Simulation summary

Si2CGe [Fmm2], (110) surface, 4.9 Å film by r2SCAN → ionization potential (IP) 5.05 eV
Na2HgF4 [C2/m], (010)-oriented surface, 6.8 Å thick film by r2SCAN → ionization potential (IP) 6.93 eV
ZrSe2 [Pca21], (100) surface, 10.0 Å film by PBEsol → ionization potential (IP) 4.11 eV; vs expt.: ZrSe2 (P-3m1): ionisation energy 6.12 eV (single crystal, (001) face, photoemission)
MgZn4Se4Te [Cm], (010) surface, 4.1 Å film by HISS → ionization potential (IP) 6.72 eV
BaAlSnH [P3m1], (11-20)-oriented surface, 11.4 Å thick film by mTASK → ionization potential (IP) 3.59 eV
La2NBi [P4/nmm], (100)-oriented surface, 9.5 Å thick film by BEEF-vdW → ionization potential (IP) 3.25 eV
wurtzite cadmium(II) oxide, (10-10)-oriented surface, 12.6 Å thick film by MS-PBEl → ionization potential (IP) 5.26 eV
Cu2ZrS3 [C2/m], (001)-oriented surface, 6.4 Å thick film by BEEF-vdW → ionization potential (IP) 4.83 eV
antimony oxysulfide [Cmc2_1], (100)-oriented surface, 7.7 Å thick film by r2SCAN (remark: doubtful: the cells may differ in a second way, such as a distortion that only some of them made, so their differences needn't come from the stated change) → ionization potential (IP) 5.42 eV
scandium oxybromide, neutral antisite Sc on the Br sublattice in a sheet, 24 atoms/cell by HSE12 (remark: doubtful) → ionization potential (IP) 2.97 eV
YHSe2, neutral Se vacancy (4-fold site) in a sheet, 32-atom cell by r2SCAN+D3(BJ)-ATM (remark: doubtful) → ionization potential (IP) 4.61 eV
Ca2MgSe3 [Immm], (100) surface, 4.0 Å film by vdW-DF3-opt1 → ionization potential (IP) 5.09 eV
ordered CdSe0.5Te0.5 [Cm], (010)-oriented surface, 11.1 Å thick film by PBEsol → ionization potential (IP) 5.45 eV
protactinium tetrachloride [I4_1/amd], (001)-oriented surface, 11.2 Å thick film by r2SCAN → ionization potential (IP) 5.02 eV
stannite Cu2HgGeTe4 [I-42m], (100) surface, 12.3 Å film by LDA → ionization potential (IP) 4.89 eV
Sr2PdO3 [Immm], (001)-oriented surface, 12.7 Å thick film by HSE06@PBE → ionization potential (IP) 4.09 eV